Calculated properties

| Compound | Space group | System | Theory | Remark | Result | lab value |
|---|---|---|---|---|---|---|
| ditantalum pentoxide | I4/mmm, #139 | - | DFT-PBE | doubtful: it includes the strain energy of another functional's geometry | E_form -2.72 eV atom⁻¹ | Ta2O5 (phase not stated): formation enthalpy = -2100 kJ/mol, or -3.1 eV/atom (298 K) |
| In2GaAl3N6 | Cm, #8 | +1.5% isotropic strain within the (001) plane | DFT-PBEsol | - | effective mass of electrons 0.19 m₀ | - |
| W2Re | Fmmm | +2% biaxial strain in the (001) plane | TPSS | - | calculated band gap 0.00 eV | - |
| HfZr2TiSi4 | Pm | +2.4% biaxial strain in the (100) plane | DFT-PBEsol | - | calculated band gap 0.00 eV | - |
| CdHg2S3 | Cm, #8 | - | PBEsol0 | - | calculated smallest valence-to-conduction band gap at the same k-point 1.462 eV | - |
| PbRuO4 | Cmmm, #65 | pressure: 12 GPa | MACE-MPA-0 (machine-learned potential) | - | volume per atom 12.0 A^3/atom | - |
| CdHgBr4 | - | sheet, on the lattice of CdHgCl4 | DFT-PBE | - | E_vac − E_VBM 6.88 eV | - |
| CaFe2PAs | P3m1 | at 4 GPa | DFT-r2SCAN | - | mean density of states in a window of roughly ±0.2 eV centred on EF 0.620 states/eV per atom; spin polarization near the Fermi level -13.76 %; maximum local spin moment 2.440 Bohr magnetons | - |
| BaMnZn2 | P4/mmm, #123 | ferromagnetic configuration | DFT-PBE | - | C12 41.91 GPa; C13 34.93 GPa; C33 107.7 GPa; C44 33.07 GPa | - |
| Bi2InGaO6 | P-6m2, #187 | - | DFT-PBE | - | lattice parameter along the a axis 3.715 Å; unit cell dimension c 12.44 Å; mass per unit volume 7.804 g/cc; mean nearest-neighbour distance 2.116 Å | - |
| InAlSb2 | P3m1, #156 | - | DFT-r2SCAN | - | calculated smallest valence-to-conduction band gap at the same k-point 0.726 eV | - |
| Hg2MgZnS4 | P3m1, #156 | P3m1 chemical order, 20% hetero-pairs | PET-MAD-S 1.6+D3(BJ) (machine-learned potential) | - | total energy minus that of the P3m1 configuration in which 40% of pairs are unlike 0.786 meV atom⁻¹ | - |
| NaScSTe | R3m, #160 | R3m chemical order, 33% hetero-pairs | r2SCANh | - | calculated band gap 1.42 eV | - |
| hcp elemental magnesium | - | - | RPBE+D3 | - | mean density of states in a window of roughly ±0.2 eV centred on EF 0.436 states/eV per atom | - |
| CuAu-ordered GaAlAs2 | P-4m2, #115 | -2% isotropic strain within the (001) plane | GFN1-xTB (tight binding) | - | min. optical phonon freq. at Γ (imag. as negative) 50.94 1/cm | - |
| wurtzite indium monoantimonide | - | uniaxial [1-100] strain of +0.8% | DFT-PBE | - | volume per atom 36.7 A^3/atom | unstrained InSb (F-43m): volume = 33.98 Å³/atom (diffraction) |